Computed values

DFT-r2SCAN gives cubic NbCaS$_3$ [Pm$\bar{3}$m] a D(E) averaged from about 0.2 eV below to about 0.2 eV above E$_F$ of 0.274 states/eV per atom.
v2-sregTM predicts that orthorhombic scandium digermanide [Cmcm] has a D(E) averaged from about 0.2 eV below to about 0.2 eV above E$_F$ of 0.394 states/eV per atom.
DFT (LDA) gives orthorhombic GaAlHf$_6$N$_2$ [Amm2] a D(E) averaged from about 0.2 eV below to about 0.2 eV above E$_F$ of 0.482 states/eV per atom.
vdW-DF-cx predicts that hexagonal Ni$_3$Ge [P6$_3$/mmc] has a D(E) averaged from about 0.2 eV below to about 0.2 eV above E$_F$ of 0.645 states/eV per atom.
WC gives hexagonal Ni$_3$Nb$_4$ [P6/mmm] a D(E) averaged from about 0.2 eV below to about 0.2 eV above E$_F$ of 1.054 states/eV per atom.
rSCAN gives tetragonal AlLaO [P4/nmm] (+2% equibiaxial strain in (001)) a D(E) averaged from about 0.2 eV below to about 0.2 eV above E$_F$ of 0.495 states/eV per atom.
DFT-r2SCAN gives Heusler AlCo$_2$Nb [Fm$\bar{3}$m] a D(E) averaged from about 0.2 eV below to about 0.2 eV above E$_F$ of 0.210 states/eV per atom, an avg. Fermi velocity v$_F$ of 4.509 10⁵ m/s, a spin polarization around the Fermi energy of 99.98 % and a maximum local spin moment of 1.180 μB. Measurements on it find an ordered moment of 0.67 μB (for Co).
DFT-r2SCAN gives monoclinic Cr$_2$Y$_2$C$_3$ [C2/m] (-2% equibiaxial strain in (001)) a D(E) averaged from about 0.2 eV below to about 0.2 eV above E$_F$ of 0.581 states/eV per atom, an E$_{strain}$ of 9.435 meV/atom and a mean in-plane normal stress in the tension-positive convention of -5.828 GPa.
DFT (LDA) predicts that tetragonal Al$_3$Ag$_2$ [I4/mmm] (remark: doubtful) has a D(E) averaged from about 0.2 eV below to about 0.2 eV above E$_F$ of 0.324 states/eV per atom.
DFT-PBEsol predicts that orthorhombic Zn$_2$Co$_3$B$_2$ [Cmmm] has a D(E) averaged from about 0.2 eV below to about 0.2 eV above E$_F$ of 0.763 states/eV per atom, a spin polarization around the Fermi energy of -33.47 %, an isotropic shear modulus μ (Hill approximation) of 74.88 GPa, a VRH-averaged elastic modulus E of 198.1 GPa, a maximum local spin moment of 0.851 μB and a polycrystalline Poisson's ratio ν (Hill average) of 0.323.
optPBE-vdW predicts that hexagonal SnIn$_2$O [P6$_3$/mmc] has a D(E) averaged from about 0.2 eV below to about 0.2 eV above E$_F$ of 0.370 states/eV per atom.
DFT-HSE06 gives orthorhombic InPSTe$_2$ [Imm2] (remark: doubtful) a D(E) averaged from about 0.2 eV below to about 0.2 eV above E$_F$ of 0.211 states/eV per atom.
DFT-r2SCAN gives tetragonal MoTa$_7$ [I4/mmm] (+1% equibiaxial strain in (001)) a D(E) averaged from about 0.2 eV below to about 0.2 eV above E$_F$ of 1.143 states/eV per atom and a mean in-plane normal stress in the tension-positive convention of 2.224 GPa.
vdW-DF-C09 gives monoclinic Sn$_4$Au$_2$PdCo [C2/m] (-2.4% equibiaxial strain in (100)) a D(E) averaged from about 0.2 eV below to about 0.2 eV above E$_F$ of 0.567 states/eV per atom.
rMS-RPBEl gives orthorhombic Al$_2$NiCuCo$_4$ [Cmmm] a D(E) averaged from about 0.2 eV below to about 0.2 eV above E$_F$ of 0.475 states/eV per atom, a spin polarization around the Fermi energy of -37.98 % and a maximum local spin moment of 1.396 μB.
DFT (LDA) predicts that hexagonal In$_2$AuNi$_3$ [P6/mmm] ((0001) biaxial strain, ε$_∥$ = -2.4%, ε$_⊥$ = 0) has a D(E) averaged from about 0.2 eV below to about 0.2 eV above E$_F$ of 0.742 states/eV per atom, an E$_{strain}$ of 22.45 meV/atom and a mean in-plane normal stress in the tension-positive convention of -9.987 GPa.